Computed values

Calculations on cubic SrNbO3 with GGA-PBE yield a bulk modulus B0 of 174 GPa.
With EAM (force field), we obtain for orthorhombic Fe2PtPd (space group Pmmm) a bulk modulus B0 of 187 GPa.
Calculations on cubic aluminum nitride (space group F-43m) with PET-OMat-S (machine-learned potential) yield a bulk modulus B0 of 190 GPa. In the lab, AlN (wurtzite, P63mc) shows a bulk modulus of 207.9 GPa.
With PET-OMat-S (machine-learned potential), we obtain for trigonal CdHgBe2Te4 (space group P3m1) a bulk modulus B0 of 42 GPa.
With GGA-PBEsol, we obtain for orthorhombic Al2AsSb (space group Pmn2_1) a bulk modulus B0 of 62 GPa.
Calculations on cubic CdHg3Te4 (space group P-43m) with Stillinger-Weber (force field) yield a bulk modulus B0 of 42 GPa.
With SevenNet-l3i5 (machine-learned potential), we obtain for rhombohedral In3AlO6 (space group R3) a bulk modulus B0 of 164 GPa.
Calculations on tetragonal TaCoAl2 (space group I4/mmm) with PET-OMat-S (machine-learned potential) (remark: not the ground state) yield a bulk modulus B0 of 139 GPa.
With MACE-MPA-0 (machine-learned potential), we obtain for cubic Cr6SiAs (space group Pm-3) a bulk modulus B0 of 223 GPa.
With EAM (force field), we obtain for L12 PtFe3 (space group Pm-3m) a bulk modulus B0 of 159 GPa.
With r2SCAN meta-GGA, we obtain for trigonal Al2PAs (space group P3m1) a bulk modulus B0 of 83 GPa.
Calculations on cubic WRu2Al (space group Fm-3m) with r2SCAN+rVV10 yield a bulk modulus B0 of 283 GPa.